Q: What does DFT (r2SCAN) give for tetragonal Ru3WNbV (P4mm) (+0.8% biaxial strain in the (001) plane)?
A: The volume is 14.8 Å³/atom.

Q: What does Stillinger-Weber (force field) give for tetragonal Cd4SSeTe2 (I-42m)?
A: The volume is 29.9 Å³/atom.

Task: estimate the revTPSS result for monoclinic TiSi3O8 (P2/m) (+1% biaxial strain in the (001) plane).
Answer: volume 8.7 Å³/atom

Q: What does DFT (PBEsol) give for cubic Cd3Pu (Pm-3m) (remark: not the ground state)?
A: The volume is 24.0 Å³/atom.

Task: estimate the DFT (PBEsol) result for monoclinic Ga4AuAgPt2 (Pm) (-1% biaxial strain in the (010) plane).
Answer: volume 16.4 Å³/atom

Q: What does DFT (r2SCAN) give for trigonal WMo2V8Hf (P3m1) (at 2.5 GPa)?
A: The volume is 14.4 Å³/atom.

Task: estimate the hybrid DFT (HSE06) result for tetragonal InZn4Cu5 (P4/mmm) (-1.6% uniaxial strain along [110]).
Answer: volume 13.7 Å³/atom

Task: estimate the DFT (r2SCAN) result for Ti2Ag (I4/mmm) (-2.25% uniaxial strain along [001]).
Answer: volume 17.0 Å³/atom

Q: What does rev-vdW-DF2 give for monoclinic W4Se5S3 (Cm)?
A: The volume is 19.7 Å³/atom.

Task: estimate the DFT (r2SCAN) result for monoclinic PbNb2O6 (C2/c).
Answer: volume 13.2 Å³/atom
In experiments on PbNb2O6 (R3m), the volume is 13.62 Å³/atom (diffraction).

Q: What does PET-OMat-S (machine-learned potential) give for monoclinic InAlGaPdIr2Ta3 (Pm)?
A: The volume is 16.5 Å³/atom.

Task: estimate the DFT (r2SCAN) result for tetragonal Hg2CdMgTe4 (P4mm).
Answer: volume 28.1 Å³/atom